## famatinite Cu<sub>3</sub>SbS<sub>4</sub>, substitutional Si on the Sb site, on 1 of 4 sublattice sites
r2SCAN meta-GGA results
DOS near E<sub>F</sub> (about ±0.4 eV): 0.256 states/eV per atom

## Mn3Ga in P63/mmc, (0001) surface, 6.1 Å film
DFT-LDA results
total magnetic moment per atom: 0.14 Bohr magnetons per atom

## Sr<sub>2</sub>TiMnO<sub>6</sub> in #225, substitutional N on the O site, on 1 of 24 sublattice sites
PBE+U results
remark: not the ground state
total spin moment per cell: 11 μB
largest on-site spin moment: 2.722 μB

## alpha-tin monoxide, substitutional Ga on the Sn site, on 1 of 16 sublattice sites
DFT-LDA results
DOS near E<sub>F</sub> (about ±0.4 eV): 0.099 states/eV per atom

## Sn2GeSi in P3m1, neutral Si vacancy (next to 1 Ge and 3 Sn), 32-atom cell, from the pure elements
r2SCAN meta-GGA results
formation enthalpy: 1.38 eV

## ε-indium monoselenide, neutral In antisite on the Se site (site 1 of 2), In-rich chemical potentials, 32 atoms per supercell, biaxial ε<sub>∥</sub> = -2% in (0001)
PBE+D3(BJ) results
formation enthalpy: 1.55 eV

## SrAl<sub>4</sub>O<sub>7</sub> (strontium dialuminate) in #15, neutral missing Al atom (site 2 of 2), pure-element reservoirs, 24-atom supercell
MACE-MPA-0 (machine-learned potential) results
formation enthalpy: 12.58 eV

## ordered W<sub>0.5</sub>Mo<sub>0.5</sub>Ni<sub>2</sub> in #12
DFT (PBEsol) results
E<sub>f</sub>: -0.10 eV/atom

## SnGeSb<sub>4</sub>Se<sub>8</sub> in #8
DFT-LDA results
remark: doubtful: it includes the strain energy of another functional's geometry
E<sub>f</sub>: -0.29 eV/atom

## HfSiO<sub>4</sub> (hafnium silicate) in #216, neutral missing Si atom, 24-atom supercell
r2SCAN+D3(BJ) results
total spin moment per cell: 4 μB
largest on-site spin moment: 1.097 μB

## BaHgO2 in R-3m, (11-20) surface, 4.2 Å film
MACE-MPA-0+D3(BJ) (machine-learned potential) results
specific surface energy: 0.49 J m⁻²

## wurtzite indium nitride, (10-10) face, 12.3 Å thin film
DFT (PBE) results
specific surface energy: 1.18 J m⁻²

## hcp technetium in #194, (0001) face, 4.4 Å thin film
DFT (PBEsol) results
DOS near E<sub>F</sub> (about ±0.2 eV): 1.097 states/eV per atom

## KNaSbNbO<sub>6</sub> in #216
DFT-LDA results
E<sub>f</sub>: -2.36 eV/atom

## MnGaGe in #129, (100) face, 5.9 Å thin film
r2SCAN meta-GGA results
remark: doubtful: it includes the strain energy of another functional's geometry
specific surface energy: 1.08 J m⁻²

## Y<sub>2</sub>AlSi<sub>2</sub> in #71
r2SCAN meta-GGA results
a: 4.077 Å
b-axis lattice constant: 5.710 Å
c-axis length: 8.750 Å
observed: a = 4.05, b = 5.748, c = 8.663 Å (diffraction, on the paper's own axes)